1. Y6Zn5Al (Cmmm): PET-OMAD-S (machine-learned potential) (remark: without LO-TO splitting) highest zone-center phonon frequency 249 cm-1
2. Au3Ag8 (C2/m): PBEsol (remark: without LO-TO splitting) highest zone-center phonon frequency 166 cm-1
3. GaNb$_{4}$Sb$_{2}$ (I4/mcm): HSE06 (remark: doubtful: it includes the strain energy of another functional's geometry) formation energy -0.45 eV/atom
4. Sn$_{2}$Ge$_{3}$Se$_{4}$Te(010) surface (Cm), film 8.2 angstroms in thickness: HSE06 surface energy 0.19 J/m2
5. chalcopyrite copper aluminum disulfide (I$\bar{4}$2d): r2SCAN lattice constant a 5.295 Å, lattice constant c 10.48 Å; vs measured: a = 5.323 Å
6. In$_{2}$Ti$_{4}$C (I4$_{1}$/amd), point defect Mo$_\text{Ti}$ (13-fold site), 1 out of 16: PBEsol substitution energy 0.94 eV
7. ScRh6Ga5 (C2/m): vdW-DF2 density of states within about 0.4 eV of the Fermi level 0.407 states/eV per atom
8. Pt$_{2}$MoSiGe$_{2}$ (Pmc2$_{1}$), point defect V$_\text{Ge}^{0}$ (next to 2 Ge, 1 Mo and 5 Pt), 24-atom supercell: HSE06 density of states within about 0.4 eV of the Fermi level 0.225 states/eV per atom
9. SnGa$_{6}$(101) surface (P4/nbm), film 7.1 angstroms in thickness: HSE06 density of states within about 0.2 eV of the Fermi level 0.294 states/eV per atom
10. V2Pt9Ag (P4/mmm), neutral Pt vacancy (site 3 of 4), 24-atom cell: PBEsol+DMFT largest lasting moment of a d shell in the paramagnet 0.794 μB, largest instantaneous moment of a d shell 2.005 μB
11. copper antimony disulfide(110) surface (C2/c), film 9.8 angstroms in thickness: r2SCAN (remark: doubtful: it includes the strain energy of another functional's geometry) surface energy 0.02 J/m2
12. BaAuO2 (R-3m), (11-20) surface, 6.3 Å film: PBEsol surface energy 0.39 J/m2
13. Al$_{4}$Ta$_{2}$Ti$_{8}$C$_{5}$Cl (Cm), pair in the far arrangement: HSE06 density of states within about 0.4 eV of the Fermi level 0.324 states/eV per atom
14. CoV$_{5}$(010) surface (Cmmm), film 18.3 angstroms in thickness: HISS computed band gap 0.00 eV
15. Zr$_{3}$N (R$\bar{3}$c): MACE-MPA-0 (machine-learned potential) shear modulus (Hill average) 55.64 GPa, Young's modulus (Hill average) 146.7 GPa, elastic constant C11 205.0 GPa, elastic constant C12 102.5 GPa, elastic constant C13 91.72 GPa, elastic constant C33 231.3 GPa
16. MoTa$_{8}$ (I4/mmm), point defect C$_\text{i}^{0}$, 27-atom cell, chemical potentials of the pure elements: PBEsol (remark: doubtful) formation energy -0.76 eV
17. OsRb$_{2}$O$_{4}$ (I$\bar{4}$2m): MS2 (remark: doubtful: it includes the strain energy of another functional's geometry) formation energy -1.34 eV/atom
18. Co2Pt2NiAl, (110) film, about 8 Å thick, with B for the outermost Al: r2SCAN (remark: doubtful: this method may have relaxed the cell to another structure than the given one) net magnetic moment 0.72 μB/atom
19. W$_{2}$CaB$_{6}$ (Immm), point defect Al$_\text{B}$ (8-fold site), 1 out of 18: HISS density of states within about 0.4 eV of the Fermi level 0.230 states/eV per atom
20. AgPd$_{5}$Ca$_{6}$, (010) film, thickness ≈ 15 Å, indexed as {110} in the underlying cubic cell, La substituted for the outermost Ca: PBEsol mean distance to the nearest neighbour 2.946 Å, height between the outermost atoms 12.90 Å, distance from a replaced site to the nearest atom of the rest of the film 2.890 Å
21. Ga$_{4}$HgP$_{4}$Se(11$\bar{2}$0) surface (R3m), film 7.8 angstroms in thickness: r2SCAN electron affinity 4.00 eV
22. CrMnY$_{4}$Mg$_{2}$B$_{2}$ (I4/mmm): AM05+SOC net magnetic moment 0.45 μB/atom
23. Cd$_{4}$SeS$_{3}$ (Amm2): r2SCAN volume 27.6 Å³/atom
24. Fe2Co3Ni4 (C2/m), (100) surface, 10.0 Å film: PBEsol surface energy 2.91 J/m2
25. PtIrLa$_{3}$(001) surface (C2/m), film 9.4 angstroms in thickness: optB88-vdW density of states within about 0.2 eV of the Fermi level 0.788 states/eV per atom
26. palladium diselenide (Pa$\bar{3}$), point defect Nb$_\text{Pd}$, 1 out of 8: HSE06 density of states within about 0.4 eV of the Fermi level 0.468 states/eV per atom
27. Au$_{3}$BaGe (P4/nmm): SevenNet-0 (machine-learned potential) (remark: doubtful: it relaxed to a cell whose proportions differ from the given one's by over 8%) shear modulus (Hill average) 12.45 GPa, Young's modulus (Hill average) 34.75 GPa, elastic constant C11 56.69 GPa, elastic constant C12 45.80 GPa, elastic constant C13 62.58 GPa, elastic constant C33 110.3 GPa
28. AuPdPt$_{2}$Mg$_{4}$ (R$\bar{3}$m), point defect Ag$_\text{Pt}$, 1 out of 8: rev-vdW-DF2 density of states within about 0.4 eV of the Fermi level 0.331 states/eV per atom
29. Fe$_{2}$ScYCGe$_{2}$(010) surface (Cm), film 9.6 angstroms in thickness: r2SCAN (remark: doubtful) surface energy 1.84 J/m2
30. AlGa$_{3}$P$_{3}$As (Pmm2), point defect V$_\text{Ga}^{0}$ (site 2 of 3), 32-atom supercell: LDA (remark: doubtful) net spin moment of the cell 0.181 μB, largest spin moment on one atom 0.019 μB
31. Rb2PdH4 (P42/mnm), (100) surface, 5.8 Å film: BEEF-vdW electron affinity 1.85 eV
32. Sc2ZrPd (P4/mmm): r2SCAN volume 20.7 Å³/atom